Computed values

RbLuSe2 (space group R-3m) by r2SCAN+rVV10 → net magnetic moment 0.00 μB/atom
Rb2TiBr4F2 (space group I4/mmm) by r2SCAN+rVV10 → net magnetic moment 0.00 μB/atom
NbZnGa2 (space group I-4m2) by DFT (r2SCAN) → net magnetic moment 0.00 μB/atom
LiOCN (space group R3m) by DFT (r2SCAN) → electronic permittivity by r2SCAN 2.45
ZrGe2 (space group Cmcm) by DFT (r2SCAN) → shear modulus 79 GPa, Young's modulus 193 GPa
Be3O2F2 (space group Cmc21) by DFT (r2SCAN) → net magnetic moment 0.00 μB/atom
PmSmN2 (space group R-3m), compare: mixture by RPBE against the same mixture → energy in RPBE above the mixture of its competing phases 1 meV per atom
zinc-blende AlAs (space group F-43m) by the RPA on the volume (on PBEsol's orbitals) → volume by the RPA 23.24 Å³ per atom; vs measured: volume 22.67 Å³/atom (diffraction)
Fe3AlO6 (space group R3m) by a learned potential, on a structure that the potential relaxed and DFT didn't → volume by a learned potential, on a structure that it relaxed and DFT didn't 10.16 Å³ per atom, formation energy by a learned potential, on a structure that it relaxed and DFT didn't -2.116 eV per atom, energy above rivals by a learned potential, on a structure that it relaxed and DFT didn't 73 meV per atom
vacancy-ordered double perovskite Rb2PtBr6 (space group Fm-3m) by DFT (PBE) → volume 34.5 Å³/atom
Rb2W3Mo3Te6 (space group P-6) by r2SCAN+rVV10 → shear modulus 21 GPa, Young's modulus 53 GPa
Tl3AuTeO5 (space group P-1) by DFT (r2SCAN) → density 9.50 g/cm³, cohesive energy 3.44 eV/atom
cubic perovskite TlMnCl3 (space group Pm-3m) by r2SCAN+U → density 4.78 g/cm³, energy above competing phases 15 meV/atom; vs measured: TlMnCl3 (phase not stated): density 4.856 g/cm³ (298 K, from lattice constants)
Y5Pd4 (space group P-1) by DFT (r2SCAN) → net magnetic moment 0.00 μB/atom
BaV(BO3)2 (space group R-3) by r2SCAN+U → density 4.30 g/cm³, energy above competing phases 41 meV/atom
LiCoS2 (space group I-42d) by DFT (r2SCAN) → density 2.89 g/cm³, energy above competing phases 164 meV/atom, cohesive energy 3.78 eV/atom, states at Fermi level 0.70 per eV per atom
NbVW2 (space group Immm) by DFT (r2SCAN) → net magnetic moment 0.00 μB/atom
Cs2P4S11 (space group C2) by r2SCAN+rVV10 → density 2.75 g/cm³, energy above competing phases 15 meV/atom, cohesive energy 3.49 eV/atom
K2PtTe2 (space group Immm) by hybrid DFT (HSE06) → calculated band gap 1.42 eV
URhB4 (space group Cmmm) by DFT (r2SCAN) → density 10.31 g/cm³, energy above competing phases 15 meV/atom, cohesive energy 6.49 eV/atom, states at Fermi level 0.48 per eV per atom
CuHg2AsSe4 (space group Cm) by r2SCAN+rVV10 → density 6.82 g/cm³, energy above competing phases 73 meV/atom, cohesive energy 2.57 eV/atom
LiCrTiO4 (space group Imma) by r2SCAN+U → density 3.94 g/cm³, energy above competing phases -6 meV/atom
LiLuSe2 (space group R-3m) by r2SCAN+rVV10 → density 6.48 g/cm³, cohesive energy 4.81 eV/atom
LiSrAs (space group P63/mmc) by DFT (r2SCAN) → density 3.95 g/cm³, energy above competing phases -65 meV/atom, cohesive energy 3.29 eV/atom
ScPtCu (space group P4/nmm) by DFT (r2SCAN) → net magnetic moment 0.00 μB/atom
SrBe2N2 (space group P4/mbm) by DFT (r2SCAN) → density 3.70 g/cm³, energy above competing phases 23 meV/atom, cohesive energy 4.99 eV/atom
Cs3As2Cl9 (space group P-3m1) by r2SCAN+rVV10 → density 3.49 g/cm³, energy above competing phases -53 meV/atom, cohesive energy 3.05 eV/atom
Mn4Sb2Te (space group I-4m2) by hybrid DFT (HSE06) → calculated band gap 1.06 eV
MnFeScO4 (space group Imma) by DFT (r2SCAN) → density 4.54 g/cm³, energy above competing phases 20 meV/atom, cohesive energy 5.86 eV/atom
TlNiCl3 (space group Pm-3m) by PBE0 → volume 22.9 Å³/atom
LiBaBr3 (space group I4/mcm) by r2SCAN+rVV10 → volume 27.7 Å³/atom
Ba2LuBiO6 (space group C2/m) by DFT (r2SCAN) → density 8.09 g/cm³, energy above competing phases -98 meV/atom, cohesive energy 5.45 eV/atom